| Crystal | Space group | System | Theory | Remark | Result | expt. |
|---|---|---|---|---|---|---|
| monoclinic ZrSnS$_{2}$Se$_{2}$ | C2/m | - | DFT-r2SCAN | - | DOS within ~0.2 eV of E$_{F}$ 0.126 states/eV per atom | - |
| tetragonal EuSrTi$_{2}$O$_{6}$ | I$\bar{4}$2m | (001) in-plane biaxial strain of +1.5%, no out-of-plane cell relaxation | DFT-PBEsol | - | average nearest-neighbor distance 2.091 Å; smallest first-neighbour distance of europium 2.542 Å; maximum distance from Eu to its first-shell neighbors 3.011 Å | - |
| hexagonal YZn$_{2}$Al | P6$_{3}$/mmc | - | DFT-HSE06 | - | c$_{33}$ 100.1 GPa; c$_{44}$ 59.78 GPa; Poisson's ratio ν$_{H}$ in the Hill approximation 0.238; polycrystalline longitudinal sound velocity 5.050 km s⁻¹; transverse sound velocity v$_{t}$ of the polycrystalline aggregate 2.962 km s⁻¹; Θ$_{D}$ (elastic) 365.3 K | - |
| LaPtPb2Si | I4mm | +2.4% uniaxial strain along [110] | DFT-r2SCAN | - | average strain perpendicular to the loading direction -0.809 % | - |
| tetragonal CaCu$_{2}$O$_{2}$ | I4$_{1}$/amd | - | optB88-vdW | - | calculated direct band gap 1.563 eV | - |
| Mg2Sc2Pd3Pt9 | Cm | Cm order with 33% unlike pairs | PET-OMAD-S (machine-learned potential) | - | configurational energy (I4/mmm ordering taken as zero) 7.027 meV per atom | - |
| CsRbSb2O5 | P1 | - | MS-PBEl | doubtful | effective mass of electrons 1.90 m_e | - |
| monoclinic CoPd$_{2}$NiGe$_{8}$ | C2 | - | PET-OMat-S (machine-learned potential) | - | average volume per atom 16 A^3/atom | - |
| monoclinic Ag$_{4}$CuIn$_{3}$ | P2/m | - | PET-OMat-S (machine-learned potential) | - | formation energy 0.0 eV per atom | - |
| orthorhombic CoCu$_{5}$Pd$_{3}$ | Imm2 | at 20 gigapascals | TM | doubtful: the cells may be in different spin or electronic states, so their differences needn't come from the stated change | magnetic moment 0.2 μB per atom | - |
| triclinic SrCaPd$_{2}$CuGe$_{3}$ | P1 | +2% uniaxial deformation along [001] | DFT-HSE06 | - | DOS within ~0.4 eV of E$_{F}$ 0.418 states/eV per atom; total energy per atom referenced to zero strain 1.777 meV per atom; longitudinal stress in uniaxial tension (+) or compression (−) 1.131 GPa | - |
| orthorhombic TiRuNi$_{3}$Al$_{3}$ | Amm2 | -0.8% uniaxial deformation along [100] | SevenNet-l3i5 (machine-learned potential) | - | average volume per atom 13 A^3/atom | - |
| monoclinic W$_{5}$Mo$_{7}$ | P2/m | under biaxial strain of -1% in the (001) plane | DFT (LDA) | doubtful | DOS within ~0.4 eV of E$_{F}$ 0.577 states/eV per atom | - |
| tetragonal HfAlPd$_{6}$ | P4/mmm | - | DFT-PBEsol | - | DOS within ~0.4 eV of E$_{F}$ 0.497 states/eV per atom | - |
| monoclinic SOBr$_{2}$ | P2$_{1}$/c | at 1 gigapascals | rev-vdW-DF2 | - | calculated band gap 2.2 eV | - |
| orthorhombic VCoSi | Pnma | - | DFT-PBEsol | - | average volume per atom 12 A^3/atom | volume = 12.23 Å³/atom (293 K, diffraction) |
| Ba4SSe3 | R-3m | - | DFT (LDA) | - | effective mass of electrons 0.41 m_e | - |
| trigonal AuNiIn$_{2}$ | P3m1 | - | PET-OMat-S (machine-learned potential) | - | average volume per atom 20 A^3/atom | - |
| orthorhombic Sc$_{2}$PSe | Pmmn | under biaxial strain of +0.75% in the (001) plane | DFT-HSE06 | - | calculated band gap 0.0 eV | - |
| Cs2SnCl3Br | I4mm | - | EV93 | - | direction-averaged hole mass m$_{h}$ (harmonic mean) 0.253 m_e | - |
| orthorhombic MnZnF$_{4}$ | Pnc2 | - | SOGGA11 | not the ground state; doubtful: it includes the strain energy of another functional's geometry | ΔE relative to P$\bar{1}$ -1.07 meV per atom | - |
| V2Mn | P-3m1 | - | PET-OMat-S (machine-learned potential) | - | average volume per atom 12 A^3/atom | - |
| orthorhombic ordered Ga$_{0.625}$Al$_{0.375}$P | Amm2 | - | DFT-HSE06 | - | calculated band gap 2.3 eV | - |
| orthorhombic Cu$_{2}$CdGeSe$_{2}$Te$_{2}$ | Fmm2 | - | BEEF-vdW | - | average volume per atom 27 A^3/atom | - |